Compound  Symmetry  Method  Remark  Formation energy [eV atom⁻¹]  experiment
ordered HfBr$_{2.5}$Cl$_{0.5}$  Amm2, #38  r2SCAN+D3(BJ)  -  -1.76  -
ErNiO2  R-3m  GGA-PBEsol  not the ground state  -2.10  -
Ag3InGa2Se6  I-4  GGA-PBEsol  -  -0.40  -
L12 VPt$_{3}$  -  GGA-PBEsol  -  -0.45  VPt3 (I4/mmm): formation enthalpy -0.284 eV/atom (direct synthesis calorimetry at 1473 K)
CdHg3Zn3S7  R3m  WC  doubtful: it includes the strain energy of another functional's geometry  -0.50  -
Sc$_{2}$Ni$_{6}$B  Fm$\bar{3}$m, #225  PET-OMat-S (machine-learned potential)  -  -0.52  -
VPd$_{3}$  Pm$\bar{3}$m, #221  r2SCAN-L  -  -0.21  -
V$_{5}$ReRu$_{4}$  P4/mmm, #123  MACE-MPA-0 (machine-learned potential)  -  -0.26  -
Ca$_{2}$InBi$_{5}$  I4/mmm, #139  PET-OMat-S (machine-learned potential)  -  -0.37  -
ordered CdSnAs$_{0.5}$Sb$_{1.5}$  C2, #5  GGA-PBEsol  -  -0.01  -
RuRhNiIr  Cmm2, #35  BLYP  doubtful: it includes the strain energy of another functional's geometry  0.36  -
TaIr  Pmma  r2SCAN+rVV10  doubtful: it includes the strain energy of another functional's geometry  -0.63  -
LuAgTeSe  P2/m, #10  PET-MAD-S 1.6 (machine-learned potential)  -  -1.17  -
Ru$_{2}$CuAl  P2/m, #10  RPA@r2SCAN  -  -0.05  -
Pd$_{6}$In  R$\bar{3}$, #148  MACE-MPA-0 (machine-learned potential)  -  -0.16  -
CdSnCl6  R-3  MS0  -  -1.00  -